Simulation summary

| Compound | Space group | Case | Theory | Remark | Calculated least direct gap [eV] | measured |
|---|---|---|---|---|---|---|
| NbS2Cl2 | C2/m | - | rev-vdW-DF2 | - | 1.33 | - |
| arcanite (potassium sulfate) | - | - | PBE0 | - | 7.92 | - |
| Rb2Zn3(SeO3)4 | P21/c | single point on the r2SCAN geometry | CAM-B3LYP | - | 8.79 | - |
| indium vanadate | Cmcm | single point on the r2SCAN geometry | LAK | - | 3.79 | - |
| Tl4Ta2S11 | P-1 | on the r2SCAN+rVV10 structure | HSE06 with spin-orbit coupling | - | 2.14 | - |
| indium(I) iodide | Cmcm | - | HSE06+D3 | - | 1.45 | - |
| B1 lanthanum antimonide | - | at the r2SCAN+rVV10 geometry | mBJ | - | 0.48 | - |
| Sr2ZnSn2OS6 | P-421m | on the r2SCAN structure | evGW0 | - | 4.02 | band gap 3.52 eV (tetragonal) |
| chalcopyrite cadmium tin phosphide | - | - | DFT (PBE) | - | 0.25 | band gap 1.17 eV (chalcopyrite, direct, lowest interband transition A) |
| CsTmCdTe3 | Cmcm | at the r2SCAN+rVV10 geometry | an optimally tuned hybrid | 4f levels left out | 2.84 | band gap 2.01 eV (orthorhombic) |
| SrGeO3 | Pm-3m | - | HSE06 hybrid DFT | - | 2.81 | smallest direct gap 3.5 eV (cubic perovskite) |
| calcium oxide | - | single point on the r2SCAN geometry | CAM-B3LYP | - | 9.01 | smallest direct gap 7.08 eV (assigned to Γ though others put the least direct gap at X, at an unstated temperature) |